DFT results

Calculations on tetradymite-type Sb2SeTe2 with r2SCAN+D3(BJ) yield a lattice constant a of 4.201 Å and a lattice constant c of 30.53 Å. In the lab, it shows a = 4.188, c = 29.937 Å (302 K, diffraction).
Calculations on Sb-site Bi (BiSb) in CsRbCd2Sb2 (P-3m1) (1 in 8) with r2SCAN meta-GGA yield a lattice constant a of 4.877 Å, a lattice constant c of 11.49 Å, a mean distance from the doped site to its 3 nearest neighbours of 2.866 Å and a change in volume per atom of 0.723 %.
Calculations on W substituting for V (site 1 of 2) in Ta2NbV2N5 (P3m1) (1 in 8) with r2SCAN meta-GGA yield a lattice constant a of 2.879 Å, a lattice constant c of 13.97 Å, a mean distance from the doped site to its 6 nearest neighbours of 2.125 Å and a change in volume per atom of 0.703 %.
Calculations on P substituting for N (site 2 of 3) in Nb2Mo2CN3 (P2/m) (1 in 12) with r2SCAN meta-GGA yield a lattice constant a of 5.165 Å, a lattice constant b of 2.976 Å, a lattice constant c of 5.575 Å, a mean distance from the doped site to its 6 nearest neighbours of 2.336 Å and a change in volume per atom of 3.316 %.
Calculations on Zr substituting for Ti in TiPdSi (Pnma) (1 in 8) with r2SCAN meta-GGA yield a lattice constant a of 6.381 Å, a lattice constant b of 3.784 Å, a lattice constant c of 7.418 Å, a mean distance from the doped site to its 15 nearest neighbours of 2.987 Å and a change in volume per atom of 1.528 %.
With DFT (PBEsol), we obtain for Ni-site Ag (AgNi) (site 4 of 4) in RuCo7Ni4 (P3m1) (25% Ag) a lattice constant a of 2.533 Å, a lattice constant c of 24.31 Å, a mean distance from the doped site to its 12 nearest neighbours of 2.641 Å and a change in volume per atom of 5.264 %.
Calculations on Ge-site As (AsGe) (4-fold site) in La2Ni4AgGe3 (C222) (1 in 9) with r2SCAN meta-GGA yield a lattice constant a of 5.986 Å, a lattice constant b of 6.009 Å, a lattice constant c of 9.695 Å, a mean distance from the doped site to its 4 nearest neighbours of 2.463 Å and a change in volume per atom of -0.070 %.
With HSE06 hybrid DFT, we obtain for CoVO4 (C2/m) a lattice constant a of 11.55 Å, a lattice constant b of 3.655 Å, a lattice constant c of 6.274 Å, a density of 4.579 g/cm³, a mean distance to the nearest neighbour of 1.748 Å and a β of the conventional cell of 107.9 °.